crystal  space group  system  theory  volume [A^3/atom]  experiment
trigonal Ga₄SSeTe₂  P3m1, No. 156  -1.6% uniaxial strain parallel to [112̄0]  PBE+D3(BJ)  26.3  -
WC-type NNb  -  -  DFT-PBE  10.9  volume 10.44 Å³/atom (diffraction)